Computed values

Within hybrid DFT (HSE06), MgLa2CoCd (space group P4/mmm) is found to have a calculated band-gap energy of 0.00 eV. RbAuF4 (space group P4/mmm) (at 5 GPa) was studied in hybrid DFT (HSE06), where its calculated band-gap energy equals 0.00 eV. Within DFT-LDA, Ca2Ti2SnO8 (space group C2/m) (+3% uniaxial strain along [001], other dimensions held) is found to have a calculated band-gap energy of 2.97 eV. NbW2Mo4 (space group C2/m) was studied in r2SCAN+rVV10, where its calculated band-gap energy equals 0.00 eV. GaAl7Sb2As6 (space group Pm) was studied in LAK, where its calculated band-gap energy equals 1.39 eV. Experimentally, unstrained Pt0.5Ni0.5 (alloy, disordered fcc, Fm-3m) has a band gap of 0 eV (a metal, no gap). L10 NiPt (space group P4/mmm) (-1.2% biaxial strain in the (100) plane) was studied in hybrid DFT (HSE06), where its calculated band-gap energy equals 0.00 eV. Within DFT (PBEsol), HgInAsSe (space group R3m) (+3.38% shear strain between [1-100] and [11-20]) is found to have a calculated band-gap energy of 0.00 eV. Within HSE06+D3, LiH3O2 (space group C2/m) (-0.75% biaxial strain in the (001) plane) is found to have a calculated band-gap energy of 6.89 eV. Hg2SSe (space group R3m) (R3m order with 12% unlike pairs) was studied in DFT (PBEsol), where its calculated band-gap energy equals 0.00 eV. Within PBEsol+SOC, NaGdSe2 (space group R-3m) is found to have a calculated band-gap energy of 1.00 eV. In2HfBr2I4 (space group C2/m) was studied in hybrid DFT (HSE06), where its calculated band-gap energy equals 2.80 eV. Within hybrid DFT (HSE06), SrAg2GeS2Se2 (space group P1) is found to have a calculated band-gap energy of 1.16 eV. Hf5PbSe8 (space group C2/m) (+2% biaxial strain in the (100) plane) was studied in DFT-LDA, where its calculated band-gap energy equals 0.00 eV. Within hybrid DFT (HSE06), CsInTlBi (space group R3m) is found to have a calculated band-gap energy of 0.00 eV. Within SG4, In3Ga3P2As4 (space group P3m1) (+2.4% biaxial strain in the (11-20) plane, other dimensions held) is found to have a calculated band-gap energy of 0.00 eV. Lu2ZnSi2 (space group Immm) was studied in optPBE-vdW, where its calculated band-gap energy equals 0.00 eV. CsRb2CdF5 (space group Immm) (-2.25% biaxial strain in the (100) plane) was studied in GLLB-SC, where its calculated band-gap energy equals 8.29 eV. BaCa2GaO4F (space group I4/mcm) was studied in hybrid DFT (HSE06), where its calculated band-gap energy equals 5.90 eV. Cd2LaRh (space group Cmcm) was studied in LDA (VWN), where its calculated band-gap energy equals 0.00 eV. Sc6O (space group P-31m) was studied in M06-SX, where its calculated band-gap energy equals 0.00 eV. Within GW (G₀W₀@r2SCAN), C4H12I4N2 (space group P-1) (at 3 GPa) is found to have a calculated band-gap energy of 3.53 eV. In the lab, YNbO4 (monoclinic fergusonite, C2/c) at ambient pressure shows a band gap of 4.56 eV (powder, 300 K, diffuse reflectance). Within hybrid DFT (HSE06), tetragonal YNbO4 (space group I41/a) (at 1.5 GPa) is found to have a calculated band-gap energy of 5.57 eV. Within revTPSS, NbCoNiAl (space group F-43m) (-1.5% biaxial strain in the (001) plane) is found to have a calculated band-gap energy of 0.00 eV. Within DFT (r2SCAN), V4WIr5 (space group P4/mmm) is found to have a calculated band-gap energy of 0.00 eV.